Simulation summary

CdZnMgSe₂Te (#1)
functional: vdW-DF-cx
remark: doubtful: it includes the strain energy of another functional's geometry
formation energy per atom: -0.70 eV atom⁻¹

SrAgCuGe2 (I-4m2)
functional: HSE06 hybrid DFT
cell volume per atom: 20.3 Å^3/atom

B₂NP (#31)
functional: PET-OMAD-S (machine-learned potential)
formation energy per atom: -0.43 eV atom⁻¹

BeGeN2 (I-42d)
functional: DFT-LDA
formation energy per atom: -0.98 eV atom⁻¹

Ag2HgSiSTe3 (Cm)
functional: r2SCAN meta-GGA
remark: without LO-TO splitting
top zone-centre optical mode: 519 1/cm

Ni₄AuPdRh₂Ge₄ (#107)
functional: v2-sregTM
electronic density of states near the Fermi level (within about 0.4 eV): 0.315 states/eV per atom

CuIr₂Ta (#139), (001) plane strained biaxially by +1.6%, remaining dimensions unchanged
functional: r2SCAN meta-GGA
remark: without LO-TO splitting
top zone-centre optical mode: 190 1/cm

TaW3Mo4 (Pmmm)
functional: rev-vdW-DF2
electronic density of states near the Fermi level (within about 0.2 eV): 0.534 states/eV per atom

K₆OTe₂ (#225)
functional: DFT (PBEsol)
computed bandgap energy: 1.42 eV

IrAg7 (Fm-3m)
functional: DFT (PBEsol)
bulk modulus K: 143 GPa

BaRuRhP2 (I-4m2)
functional: MS-PBEl
cell volume per atom: 20.0 Å^3/atom

Al₄Co (#139)
functional: HSE06 hybrid DFT
electronic density of states near the Fermi level (within about 0.2 eV): 0.306 states/eV per atom

antiperovskite AlY₃C
functional: r2SCAN meta-GGA
bulk modulus K: 84 GPa

SrBa₂Cl₆ (#189)
functional: PET-OMAD-S+D3(BJ) (machine-learned potential)
cell volume per atom: 25.8 Å^3/atom

CuAuCa₂ (#123)
functional: r2SCAN meta-GGA
cell volume per atom: 22.8 Å^3/atom

TaWV2C4 (P2/m)
functional: PET-OMat-S (machine-learned potential)
remark: without LO-TO splitting
top zone-centre optical mode: 703 1/cm

PtYMgGe₂ (#119)
functional: LDA+U
electronic density of states near the Fermi level (within about 0.2 eV): 0.192 states/eV per atom

V2Al (Cmcm), at 9 GPa
functional: r2SCAN+D3(BJ)-ATM
electronic density of states near the Fermi level (within about 0.2 eV): 0.785 states/eV per atom

HfKF₅ (#71)
functional: BLYP+U
computed Eg (direct): 6.627 eV

Mo₃TaZr (#42)
functional: MACE-MPA-0 (machine-learned potential)
cell volume per atom: 17.4 Å^3/atom

SiP (#160), under uniaxial strain of +2% in the [11̄00] direction
functional: HSE06+D3(BJ)
computed bandgap energy: 0.60 eV
experimental value: unstrained SiP (Cmc21): band gap 1.71 eV

NiLiCsF₆ (#149)
functional: SCAN
computed Eg (direct): 2.945 eV

WZrGe2 (P-6m2)
functional: DFT-LDA
cell volume per atom: 16.7 Å^3/atom

Sn₂LiNaF₆ (#146)
functional: PET-MAD-S 1.6 (machine-learned potential)
lowest zone-center optical phonon frequency (negative if imaginary): 46.33 1/cm

Al₄Ba₂Si₃As (#115)
functional: SG4
electronic density of states near the Fermi level (within about 0.2 eV): 0.329 states/eV per atom

Ru₃CoY₂P₄ (#21), (001) biaxial strain, ε = +1%
functional: r2SCAN meta-GGA
remark: without LO-TO splitting
top zone-centre optical mode: 413 1/cm

CuMgCa (#129)
functional: HSE06 hybrid DFT
remark: doubtful: it includes the strain energy of another functional's geometry
formation energy per atom: -0.08 eV atom⁻¹

Al₄Ga₂N₅As (#8)
functional: PET-OMat-S (machine-learned potential)
formation energy per atom: -0.83 eV atom⁻¹

Al₂Mo (#65)
functional: HSE06 hybrid DFT
cell volume per atom: 15.0 Å^3/atom

Ni₆SiAs (#123), fixed Ni₆SiSb cell
functional: TM
remark: doubtful: the average over energy may be far from the value at the Fermi level itself, and can even change the other way
electronic density of states near the Fermi level (within about 0.2 eV): 0.682 states/eV per atom

IrMnTaTi (#216)
functional: AM05
net spin moment: 0.06 μ_B/atom

YCuSe2 (Pnma)
functional: HSE06 hybrid DFT
computed bandgap energy: 2.23 eV